First-principles data

ScCoB₂ [Amm2, #38] by HSE06 (remark: doubtful: it relaxed to a cell whose proportions differ from the given one's by over 8%) → volume 12 Å^3/atom
CaAu₂Sn₂ [C2/m, #12] by r2SCAN → ΔHf -0.5 eV per atom
AgHgAlGaO₄ [P6̄m2, #187], (2,2) superlattice by WC → DOS within ~0.4 eV of EF 0.294 states/eV per atom
TaTiSi [P4/nbm, #125], (2,2) superlattice by HSE03 → DOS within ~0.4 eV of EF 0.464 states/eV per atom
Ti₄GaCuZn₆ [P2/m, #10], (1,1) superlattice by PBEsol → volume 14 Å^3/atom
FeNiZn₄CdAg [Pmmm, #47], (1,1) superlattice by PBEsol → D_calc 8.901 g cm⁻³, mean nearest-neighbor separation 2.670 Å, lattice constant a 3.727 Å, unit cell dimension b 5.463 Å, c-axis lattice parameter 5.463 Å, average distance from Cd to its 12 nearest neighbors 2.719 Å
TaIr₅ [Cmmm, #65] by r2SCAN-L (remark: doubtful: it includes the strain energy of another functional's geometry) → ΔHf -0.4 eV per atom
ordered Sn₀.₅Ge₀.₅S [Pmc2₁, #26], (1,1) superlattice by rev-vdW-DF2 → volume 23 Å^3/atom
Ba₄PbP [P4/mmm, #123] by PBEsol → ΔHf -0.7 eV per atom
HfZrCN [P3̄m1, #164], (4,4) superlattice by r2SCAN → volume 12 Å^3/atom
FrZnAs [P6̄m2, #187] by r2SCAN → GH 21.50 GPa, Hill-averaged Young's modulus 53.00 GPa, elastic stiffness c11 83.94 GPa, elastic stiffness c12 25.10 GPa, elastic stiffness c13 8.33 GPa, elastic stiffness c33 56.32 GPa
ordered Cs₀.₅Rb₀.₅ZnSb₀.₅P₀.₅ [P3̄m1, #164], (2,2) superlattice by PBEsol → ΔHf -0.3 eV per atom
T-YTaO₄ [I4₁/a, #88] by PBEsol → volume 12 Å^3/atom [experimental value: YTaO4 (P2/c): volume 12.22 Å³/atom (diffraction)]
GeSSe [C2/m, #12] by GLLB-SC → effective mass of electrons 0.58 m0
PtAuNiGa [P4/mmm], 2 + 2 superlattice by PBEsol → bulk modulus B 195 GPa
NbSeSH [R3m, #160], (1,1) superlattice by r2SCAN+D3(BJ) → elastic stiffness c33 49.81 GPa, elastic stiffness c44 15.40 GPa, Poisson's ratio (Hill) 0.230
ordered Hf₀.₅Ti₀.₅Br₁.₅Cl₁.₅ [P31m, #157], (3,3) superlattice by rev-vdW-DF2 (remark: doubtful) → volume 27 Å^3/atom
TiNb [Pmmn] by HSE06 → computed band gap 0.0 eV
TaNbCr₃Co [P2/c, #13], (2,2) superlattice by r2SCAN → DOS within ~0.4 eV of EF 0.888 states/eV per atom, spin polarization near EF -4.71 %, max. atomic spin moment ms 1.443 μ_B
ordered Sn₀.₅Ge₀.₅S₂ [P222₁, #17], (2,2) superlattice by HSE06 → effective mass of electrons 0.46 m0
V₂RuPt [Pmmm, #47], (2,2) superlattice by SCAN+rVV10 (remark: doubtful: it includes the strain energy of another functional's geometry) → ΔHf -0.5 eV per atom
ordered Hf₂OsAl₁.₅In₁.₅ [P6̄m2, #187], (1,1) superlattice by HISS → volume 18 Å^3/atom
ordered Mg₀.₅Cd₀.₅At₂ [P222₁, #17], (2,2) superlattice by HSE06 → ΔHf -1.1 eV per atom
Heusler MnCo₂Ge by PBEsol+DMFT → max. long-lived d moment (PM state) 3.370 μ_B, largest unscreened (instantaneous) d-shell local moment 3.554 μ_B
NiO2, sheet, two layers, turned 180°, O over O by HSE06+D3 → lattice constant a 2.760 Å, mean nearest-neighbor separation 1.847 Å, out-of-plane distance between the outermost atoms 6.814 Å, vertical separation of the two layer centers 4.945 Å
Pb2SeS [R-3m], 1 + 1 superlattice by SevenNet-0 (machine-learned potential) → GH 21.04 GPa, Hill-averaged Young's modulus 54.72 GPa, Poisson's ratio (Hill) 0.300, polycrystalline longitudinal elastic wave velocity vl 3.107 km/s, vt (polycrystal) 1.660 km/s, Debye temperature (elastic) 180.6 K
DyCo₂BC [I4mm, #107] by r2SCAN → volume 11 Å^3/atom
ordered ZnSe₀.₅S₀.₅ [P4/mmm, #123], (3,3) superlattice by PET-OMAD-S (machine-learned potential) → volume 17 Å^3/atom
CoRuCuAl₂ [P4mm, #99], (1,1) superlattice by mTASK → DOS within ~0.4 eV of EF 0.641 states/eV per atom
LaGaSe₂ [Pmn2₁, #31] by TPSS → optical absorption threshold at 10 per micron 2.052 eV, reflectivity at 589 nm 43.99 %, real refractive index (589 nm) 4.858, 589 nm extinction coefficient 0.614, real refractive index (193 nm) 1.378, 193 nm extinction coefficient 2.339
CuBSeS [P4̄, #81], (2,2) superlattice by GW (G0W0@r2SCAN) → computed band gap 2.2 eV
Sc₄SbAsS₂ [R3̄m, #166], (2,2) superlattice by PBEsol → DOS within ~0.4 eV of EF 0.421 states/eV per atom